- BiAgCs₂Cl₆ [I4/m]: HSE06 (remark: doubtful) hole mass (harmonic mean over directions) 0.403 m_e
- ordered InP₀.₅Sb₀.₅ [Pm], lead replacing indium (Pb_In) (site 4 of 6), 1 in 12: r2SCAN+rVV10 substitution energy 1.27 eV
- InSnBi [P3m1], neutral Sn-on-Bi antisite, 27-atom cell: optB86b-vdW density of states within about 0.4 eV of the Fermi level 0.546 states/eV per atom
- GeGa₂Te₄ [I-4]: PET-MAD-S 1.6 (machine-learned potential) volume 34.1 Å³ per atom
- Sn₂Hg₂AgCu₃S₄Se₄ [P1]: PET-OMAD-S (machine-learned potential) highest zone-centre vibration of the computed cell 317.3 cm⁻¹, energy of mixing from Cu2HgSnS2Se2 and Ag2HgSnS2Se2 in the P1 structure 6.838 meV/atom
- Hg₂MgSe₃ [Imm2], (100)-oriented surface, 10.8 Å film: LDA electron affinity 4.78 eV
- Co₅NbSc₄ [P4/mmm], (110)-oriented surface, 8.7 Å film: HSE06 density of states within about 0.2 eV of the Fermi level 0.435 states/eV per atom, spin polarisation near the Fermi level -13.29 %, largest spin moment on one atom 1.717 μB
- Al₅Ga [P-3m1], (10-10)-oriented surface, 4.9 Å film: PBEsol density of states within about 0.2 eV of the Fermi level 0.514 states/eV per atom
- GeSi₃C₃Sn [P3m1], neutral germanium self-interstitial (Geᵢ), 48-atom cell: PBEsol (remark: doubtful: the cells may differ in a second way, such as a distortion that only some of them made, so their differences needn't come from the stated change) density of states within about 0.4 eV of the Fermi level 0.118 states/eV per atom
- VMo₃Te₈ [Pmm2]: LDA density of states within about 0.4 eV of the Fermi level 0.442 states/eV per atom, largest spin moment on one atom 0.000 μB
- Al4PAsSb2 [Cm]: PBEsol formation energy -0.27 eV per atom
- ordered Cd₀.₅Mg₀.₅S₀.₂₅Te₀.₇₅ [Cm]: LDA calculated band gap 0.86 eV
- B₂CS [I-42d], (110)-oriented surface, 10.2 Å film: GW (G0W0 from PBEsol) calculated band gap 1.70 eV
- AgCo₂Rh [P3m1], zinc replacing cobalt (Zn_Co) (next to 9 Co and 3 Rh), 1 in 18: r²SCAN (remark: doubtful: the cells may differ in a second way, such as a distortion that only some of them made, so their differences needn't come from the stated change) density of states within about 0.4 eV of the Fermi level 0.703 states/eV per atom
- IrWHf₂O₈ [Cmm2]: r²SCAN density of states within about 0.4 eV of the Fermi level 0.177 states/eV per atom
- Cu2InAlS2Se2 [P1], Ti substituting for In, 1 in 4: r²SCAN lattice constant a 5.509 Å, lattice constant b 5.517 Å, lattice constant c 6.773 Å, mean distance from the doped site to its 4 nearest neighbours 2.446 Å, change in volume per atom -0.995 %
- ordered Hf₀.₅Zr₀.₅TiCN [C2/m]: PBEsol volume 10.9 Å³ per atom
- ordered Hf₀.₅Zr₁.₅N [Amm2], (010)-oriented surface, 15.2 Å film: HSE06 work function 3.32 eV
- FeF2 [C2/m]: PBEsol (remark: not the ground state) volume 12.3 Å³ per atom; vs experiment: FeF2 (P42/mnm): volume 12.16 Å³/atom (diffraction)
- ordered In₂SSe₁.₅Te₀.₅, neutral tellurium on the sulfur site (Te_S) (site 1 of 2) in a sheet, 20-atom cell, from the pure elements: r²SCAN formation energy 0.81 eV
- Ru₃V₂Ge₂ [R3m], (11-20)-oriented surface, 10.4 Å film: r2SCAN+SOC work function 4.54 eV
- Pb4Sn2Se5Te [P3m1], Sb substituting for Pb (site 1 of 4), 1 in 12: r2SCAN+rVV10 (remark: doubtful: it includes the strain energy of another functional's geometry) substitution energy 1.57 eV
- PdRh [P3m1], (11-20)-oriented surface, 9.5 Å film: PBEsol density of states within about 0.2 eV of the Fermi level 1.788 states/eV per atom
- TaPO₅ [P4/nmm]: DD-r2SCANH calculated widest gap near the Fermi level 6.721 eV, calculated gap between filled and empty levels 6.721 eV
- AlCuCa [I4/mmm], neutral copper self-interstitial (Cuᵢ), 30-atom cell, from the pure elements: r²SCAN formation energy 0.75 eV
- Pb₃SnMgSe₅ [Cm]: SevenNet-l3i5 (machine-learned potential) transverse speed of sound in a polycrystal 1.782 km/s, elastic Debye temperature 195.2 K
- Au₂BaO₂ [I4₁/amd], neutral hydrogen in an interstitial position (Hᵢ), 30-atom cell: r²SCAN net spin moment of the cell 1 μB, largest spin moment on one atom 0.152 μB
- L10 PtCo [P4/mmm], manganese replacing cobalt (Mn_Co), 25% Mn: HSE06 (remark: doubtful: the cell isn't fully relaxed) density of states within about 0.4 eV of the Fermi level 0.380 states/eV per atom, spin polarisation near the Fermi level -46.12 %, net spin moment of the cell 12.45 μB, largest spin moment on one atom 4.321 μB
- MoP [P3m1], Mg substituting for Mo, 1 in 18: PBEsol density of states within about 0.4 eV of the Fermi level 0.392 states/eV per atom
- BiAuSr [F-43m], (110)-oriented surface, 7.5 Å film: LDA calculated band gap 0.40 eV
- IrAg₂F₆ [P-31m], neutral missing silver atom (V_Ag), 27-atom cell, from the pure elements: LDA (remark: doubtful: it includes the strain energy of another functional's geometry) formation energy 0.57 eV
- stannite-type ZnCu₂GeTe₄: PBEsol formation energy -0.15 eV per atom